Calculated properties

formula  symmetry  case  functional  remark  result  lab value
ScB₇N₈  No. 38  -  DFT-LDA  -  calculated band gap 1.40 eV  -
Hf₂Zr₂CN₃  No. 44  -  GGA-PBEsol  -  longest distance from C to its first shell of neighbours 2.277 Å  -
SrZrPd₄Si₄  No. 99  -  r²SCAN+rVV10  -  density of states within about 0.2 eV of the Fermi level 0.502 states/eV per atom  -
MgZnCl4  I41/amd  -  GGA-PBE  -  formation energy -1.10 eV/atom  -
Mn₂O₃  No. 206  under uniaxial strain of +1.5% in the [001] direction  GGA-PBEsol  -  density 5.053 g/cm³; mean distance to the nearest neighbour 1.918 Å; shortest distance from Mn to its first shell of neighbours 1.911 Å; longest distance from Mn to its first shell of neighbours 2.238 Å; mean transverse strain -0.512 %  unstrained Mn2O3 (bixbyite, Tl2O3 type, Ia-3): density = 5.032 g/cm³ (298 K, X-ray density)
Ba2S3  I41md  +4.5% uniaxial strain along [001]  GGA-PBEsol  -  calculated smallest direct gap 1.531 eV  -
CoCu  No. 141  -  EAM (force field)  -  lowest optical phonon at the zone centre (negative if imaginary) 191.3 cm⁻¹  -
CdHg  P-6m2  -  GGA-PBEsol  -  density 11.72 g/cm³; mean distance to the nearest neighbour 2.994 Å; lattice constant a 3.346 Å; lattice constant c 4.574 Å; mean distance from the Hg site to its 12 nearest neighbours 3.170 Å  -
ordered Sr₀.₅Ca₀.₅TiO₃  No. 123  -  PET-MAD-S 1.6 (machine-learned potential)  -  volume 11.7 Å³/atom  -
1T-TaSe₂  No. 164  -  PBE+D3(BJ)  without LO-TO splitting  highest zone-center phonon frequency 268 cm-1  -
ordered TaW₀.₅Mo₀.₅Se₄  No. 25  +1.2% isotropic strain within the (010) plane  PBE+D3(BJ)  -  lattice constant a 3.392 Å; lattice constant b 12.56 Å; lattice constant c 5.884 Å; density 8.436 g/cm³; mean distance to the nearest neighbour 2.560 Å; shortest distance from Ta to its first shell of neighbours 2.580 Å  -
Ni  No. 139  -  GGA-PBEsol  doubtful: the cell is unstable against strain in DFT  elastic constant C11 186.3 GPa; elastic constant C12 275.3 GPa; elastic constant C13 185.3 GPa; elastic constant C33 333.6 GPa; elastic constant C44 151.6 GPa  -
Sc₅AlN₆  No. 12  -  GGA-PBEsol  -  volume 10.7 Å³/atom  -
Ag₂PdSn  No. 156  -  PET-OMat-S (machine-learned potential)  -  volume 19.2 Å³/atom  -
SnPS3  Pc  -  rVV10  -  volume 23.7 Å³/atom  volume = 22.86 Å³/atom (diffraction)
Hf₂ZrV₂O₁₀  No. 160  -  r²SCAN  -  density 7.880 g/cm³; mean distance to the nearest neighbour 2.087 Å; lattice constant a 3.503 Å; lattice constant c 42.25 Å; mean distance from the V site to its 8 nearest neighbours 2.082 Å  -